PBEsol predicts that MoNbSe4 [P-6m2] (under biaxial strain of +0.75% in the (0001) plane) has an average DOS within approximately ±0.2 eV of the Fermi level of 0.473 states/eV per atom. r2SCAN+rVV10 predicts that ScTaPt2Ga2 [Pmc21] (remark: doubtful: it includes the strain energy of another functional's geometry) has a formation enthalpy of -0.8 eV atom⁻¹. HSE06 gives an ultrathin sheet of Pt2SnTe6 a theoretical band-gap energy of 0.9 eV. PBEsol gives Zn2InAlO5 [P63/mmc] a bulk modulus K of 169 GPa. PW91 predicts that MgCl2 [P42/mnm] has a theoretical band-gap energy of 4.3 eV. Experimentally, MgCl2 (R-3m) has a band gap of 7.5 eV (estimated from Cl K X-ray emission and absorption spectra). PBEsol gives Ni4Pd3 [R-3m] (ferromagnetic (11-20) planes stacked antiferromagnetically) (remark: doubtful) an average DOS within approximately ±0.4 eV of the Fermi level of 1.930 states/eV per atom. PBE0@PBE predicts that AgH4SbO4 [P2/m] has a theoretical minimum direct band gap of 3.610 eV. optB88-vdW predicts that SnSi3 [Fmm2] (remark: doubtful: the gap is so narrow that the bands may be crossed or inverted) has a theoretical band-gap energy of 0.1 eV. rev-vdW-DF2 predicts that ReSeS [P-3m1] has an average DOS within approximately ±0.4 eV of the Fermi level of 0.914 states/eV per atom. PBE+SOC predicts that Zn2Cd3S5 [R3m] has a theoretical minimum direct band gap of 1.344 eV. r2SCAN+rVV10 gives GeBi2I2 [R-3m] (remark: doubtful) an average DOS within approximately ±0.2 eV of the Fermi level of 0.030 states/eV per atom. PBEsol gives Zn5Mg3O8 [Cm] (ε_[100] = -1%, uniaxial) an a of 21.19 Å, a cell parameter along the b axis of 3.273 Å, a lattice parameter c of 5.646 Å, a calculated density of 4.636 g/cm^3, a mean nearest-neighbour (NN) spacing of 1.970 Å and a shortest O–X distance (X in the first shell) of 1.960 Å. PBE predicts that ZnCaTe2 [R-3m] has a theoretical band-gap energy of 0.4 eV. PBEsol gives B1 ScN (under biaxial strain of +2% in the (001) plane) (remark: without LO-TO splitting) a highest-frequency Γ mode without LO–TO splitting of 346 cm⁻¹. Experimentally, ScN (Fm-3m) has a highest zone-centre phonon of 340.7 cm⁻¹ (film, spectroscopic ellipsometry). PBEsol gives an ultrathin sheet of Ga2In4Se5S (strained +0.75% along both in-plane axes) an effective mass of electrons of 0.18 mₑ. PBE predicts that rhombohedral FeLaO3 (under biaxial strain of -4.5% in the (0001) plane) has a total magnetic moment per atom of 0.0 μ_B/atom. As measured, unstrained FeLaO3 (orthorhombic perovskite, Pnma) has a saturation moment per atom of 0.0088 μB (single crystal, in a saturating field, weak ferromagnetic moment of canted antiferromagnet). r²SCAN predicts that TaN [P6_3mc] (remark: doubtful) has an avg. Fermi velocity vF of 2.592 10⁵ m/s. PBEsol gives InVCSn [P3m1] (1.5 GPa) an average DOS within approximately ±0.2 eV of the Fermi level of 0.647 states/eV per atom, a spin polarisation in the vicinity of the Fermi level of 20.30 % and a maximum site-projected spin moment of 0.259 Bohr magnetons. PBE+D3(BJ) gives Sn8CuAu [C222] (ε_[010] = +1%, uniaxial) a cell volume per atom of 25 Å³ per atom. SevenNet-0 (machine-learned potential) predicts that SnHgLu [F-43m] has a bulk modulus K of 65 GPa. PBEsol predicts that V2Li2O3Te3 [R3] (remark: doubtful) has a maximum site-projected spin moment of 1.791 Bohr magnetons. GLLB-SC predicts that T2-MgAl2C2 [P-3m1] has an effective mass of electrons of 0.39 mₑ. PBE predicts that CuVO2 [P6_3/mmc] (3 GPa) has an a of 2.931 Å, a lattice parameter c of 11.81 Å, a calculated density of 5.540 g/cm^3 and a mean nearest-neighbour (NN) spacing of 1.900 Å. PBE gives Al2NiCo [P4/mmm] (under biaxial strain of -2.4% in the (110) plane) a total magnetic moment per atom of 0.0 μ_B/atom.